MACE-MPA-0 (machine-learned potential) gives monoclinic MoCrN2 (Cm, #8) a V/N of 9.2 Å^3/atom.
When MgS (Fm-3m) is measured, the volume is 17.61 Å³/atom (diffraction). LDA gives hexagonal magnesium sulphide (P6_3mc, #186) a V/N of 22.4 Å^3/atom.